How well do first-principles methods describe α-KB3H8?

Volume
- calculated, r2SCAN meta-GGA: 9.82 Å³/atom
- experiment: 10.01 Å³/atom (221 K, diffraction)